Simulation summary

titanium(III) oxyfluoride (TiOF) [No. 109]
functional: DFT (r2SCAN)
largest atomic moment: 0.71 μB
magnetisation: 0.31 T
size of the spin polarisation at Fermi level: 100 %
lead of parallel spins over the best other order: 7 meV per magnetic atom

KCo2F6 [No. 216]
functional: hybrid DFT (HSE06)
calculated least direct gap: 2.29 eV
density: 3.61 g/cm³

Li2AgBi [F-43m]
functional: DFT (r2SCAN)
bulk modulus: 44 GPa

Mg3MnTe4 [No. 115]
functional: r2SCAN+rVV10
bulk modulus: 39 GPa

Eu3(BO3)2 [R-3]
functional: DFT (r2SCAN)
magnetic moment: 1.91 μB/atom

Zr3Cu4Cd [No. 123]
functional: DFT (r2SCAN)
formation energy: -0.09 eV/atom

CrSiP2N6 [No. 15]
functional: DFT (r2SCAN)
shear modulus: 191 GPa
Young's modulus: 460 GPa

Li3Ni2SbO6 [No. 12]
functional: r2SCAN+U
magnetic moment: 0.00 μB/atom

CsMg4Bi3 [No. 123]
functional: DFT-PBE
formation energy: -0.38 eV/atom

CuPO3 [R32]
functional: DFT-PBE
formation energy: -1.53 eV/atom

CaGdAu2Ge2 [No. 156]
functional: DFT (r2SCAN)
density: 9.41 g/cm³
energy above competing phases: 28 meV/atom
cohesive energy: 4.26 eV/atom
states at Fermi level: 0.41 per eV per atom

chalcopyrite AgAlS2 [I-42d]
functional: G0W0 with the Wannier-Mott model (from r2SCAN)
energy of the lowest direct exciton by G0W0 and the Bethe-Salpeter equation: 3.40 eV

ZrTaW [Imma]
functional: DFT-PBE
shear modulus: 59 GPa
Young's modulus: 160 GPa

BAsO3 [No. 57]
functional: DFT (r2SCAN)
density: 3.50 g/cm³
energy above competing phases: 58 meV/atom
cohesive energy: 5.36 eV/atom

MoAl3 [Immm]
functional: DFT (r2SCAN)
largest atomic moment: 0.52 μB
magnetisation: 0.00 T
size of the spin polarisation at Fermi level: 0.0 %
lead of parallel spins over the best other order: -14 meV per magnetic atom

NaMnCl3 [R-3]
functional: r2SCAN+U
volume: 23.4 Å³/atom
observed: volume = 23.36 Å³/atom (diffraction)

tungsten(III) chloride (WCl3) [No. 193]
functional: r2SCAN+U
volume: 27.7 Å³/atom

K2Ag4Se3 [C2/m]
functional: hybrid DFT (HSE06)
volume: 25.7 Å³/atom
observed: volume = 24.69 Å³/atom (diffraction)

IrPb2 [No. 140]
functional: DFT (r2SCAN)
magnetic moment: 0.00 μB/atom

Ba2SrTeO6 [No. 87]
functional: DFT (r2SCAN)
formation energy: -2.56 eV/atom

CeNiC2 [No. 38]
functional: DFT (r2SCAN)
formation energy: -0.34 eV/atom

SmRu2 [P63/mmc]
functional: DFT-PBE
shear modulus: 33.1 GPa
Young's modulus: 93 GPa

Fe2WO6 [No. 131]
functional: DFT-PBE
largest atomic moment: 3.18 μB
magnetisation: 0.00 T
lead of parallel spins over the best other order: -329 meV per magnetic atom

CsAl(CN2)2 [No. 140]
functional: hybrid DFT (HSE06)
calculated band gap: 4.75 eV